SrPo4Te3 in Pm-3m, #221
functional: PBEsol
calculated energy gap: 0.00 eV

ordered CdTe0.8S0.2(11-20) in R3m, #160
functional: r2SCAN+rVV10
surface formation energy: 0.35 J m⁻²

ScV2MoC3H in C2/m, #12
functional: r2SCAN
shear modulus of elasticity: 125 GPa
modulus of elasticity in tension: 306 GPa

SrLa2C6 in P2_1/c, #14
functional: r2SCAN
crystal density: 4.74 g cm⁻³
energy above the convex hull of competing phases: -50 meV atom⁻¹
cohesive energy per atom: 6.47 eV per atom

Cu5Te4 in P3m1, #156
functional: r2SCAN
degree of current spin polarization (negative when minority-spin dominated): 0.00 %
lowest Drude plasma frequency in any crystal direction: 1.91 eV
ħω_p (largest principal component): 3.30 eV
product of bulk resistivity and electron mean free path: 32.8 10⁻¹⁶ Ω m²
minimum ρλ over the transport axes: 26.0 10⁻¹⁶ Ω m²
worst-axis ρλ product: 68.5 10⁻¹⁶ Ω m²

Ta4OsBeSi2 in I4/mcm
functional: PBEsol
crystal density: 13.82 g cm⁻³
energy above the convex hull of competing phases: 134 meV atom⁻¹
density of states at the Fermi level: 0.61 per eV per atom

AgAl3Sb2Te2 in Pmc2_1, #26
functional: r2SCAN+rVV10
crystal density: 4.80 g cm⁻³
energy above the convex hull of competing phases: 13 meV atom⁻¹
cohesive energy per atom: 3.43 eV per atom

Sc3BiAs2 in P-3m1, #164
functional: r2SCAN
formation energy: -1.32 eV per atom

TeSe2O6(111) in Pa-3, #205
functional: r2SCAN+rVV10
surface formation energy: 0.08 J m⁻²

LiNbO3 in P6_3, #173
functional: HSE06
calculated lowest direct bandgap: 4.99 eV
calculated SOC-corrected band gap: 4.91 eV
crystal density: 4.95 g cm⁻³
energy above the convex hull of competing phases: 68 meV atom⁻¹
experiment: LiNbO3 (R3c): smallest direct gap = 4.12 eV (optical absorption); LiNbO3 (point group 3m, R3c): density = 4.7 g/cm³ (single crystal); LiNbO3 (trigonal, R3c): band gap = 4.2 eV (single crystal)

MnNi6Cu in Fm-3m
functional: phonons alone in PBEsol, with the spins held in order, at 300 K
ρph(300 K): 7.62 micro-ohm cm
mean free path of conduction electrons at 300 K limited by lattice vibrations alone: 19.4 nm

CuAlO2 in I-42d, #122
functional: r2SCAN
crystal density: 4.65 g cm⁻³
energy above the convex hull of competing phases: 200 meV atom⁻¹
density of states at the Fermi level: 0.04 per eV per atom
experiment: CuAlO2 (delafossite, R-3m): density = 5.06 g/cm³

Y2MgHfO6 in P2_1/c, #14
functional: r2SCAN
crystal density: 6.54 g cm⁻³
energy above the convex hull of competing phases: 37 meV atom⁻¹
cohesive energy per atom: 6.99 eV per atom

V2W2O11 in Cmm2, #35
functional: r2SCAN+U
crystal density: 5.44 g cm⁻³
energy above the convex hull of competing phases: 35 meV atom⁻¹

CaMnNH in P2_1/m, #11
functional: HSE06
calculated lowest direct bandgap: 1.78 eV

fcc Al
functional: r2SCAN
degree of cancellation of the positive thermal expansivity contribution by negative-γ phonon modes at T = 300 K (r2SCAN meta-GGA): 0.00 %
mean linear thermal expansion coefficient at 300 K within the full quasi-harmonic approximation (r2SCAN): 18.6 10⁻⁶/K
experiment: linear thermal expansion coefficient = 25 10⁻⁶/K (at STP)

Si12C13P in I-4, (121) surface
functional: r2SCAN
surface formation energy: 3.18 J m⁻²

Be2SiS4 in P-42m, #111, temperature: 300
functional: Boltzmann equation in PET-MAD, on a structure that the potential relaxed and DFT didn't
relative weight of the Wigner coherence term in κ_lat at 300 K (BTE with an ML interatomic potential): 1.49 %
fractional four-phonon scattering rate Γ4/Γ_tot of heat-carrying phonons at 300 K from the Boltzmann transport equation (BTE) using an ML interatomic potential: 5.4 %
MLIP-BTE mean free path Λ50 at 50% thermal conductivity accumulation at 300 K: 72.9 nm
lattice thermal conductivity κa at 300 K (Boltzmann transport, ML potential): 16.95 W/m-K
MLIP-based phonon thermal conductivity in the b direction at 300 K from Boltzmann transport theory: 16.95 W/m-K
κL along c at 300 K (MLIP-BTE): 16.77 W/m-K

ZnAl2O4 spinel
functional: r2SCAN
shear modulus of elasticity: 110 GPa
modulus of elasticity in tension: 282 GPa
experiment: shear modulus = 95.1 GPa (gahnite, Voigt-Reuss-Hill average, Brillouin scattering), Young's modulus = 282 GPa (polycrystal)

BaAgTiNbO6 in F-43m, #216
functional: HSE06
magnetic moment: 0.00 μB per atom

VFe3 in Fm-3m
functional: revTPSS
maximum local magnetic moment: 2.49 μ_B
magnetization: 1.28 T
abs((N_↑ − N_↓)/(N_↑ + N_↓)) at EF: 1 %
energy by which FM order is favored over the best competing order: 94 meV per magnetic atom

MgRhIn in P4_2/mmc, #131
functional: r2SCAN
average volume per atom: 20.2 Å³ per atom

Ta2NiBe3(11-23) in R-3m, #166
functional: r2SCAN
vacuum work function: 4.30 eV

Y6Al2CH in Fm-3m, spin-orbit: if heavy
functional: linear response in r2SCAN
electron-phonon mass enhancement parameter λ: 0.35